| Formula | Symmetry | Method | Cell volume per atom [Å³ per atom] | measured |
|---|---|---|---|---|
| CuHgSCl | P2/m | r²SCAN+D4 | 22.0 | CuHgSCl (Pbam): volume = 22.36 Å³/atom (diffraction) |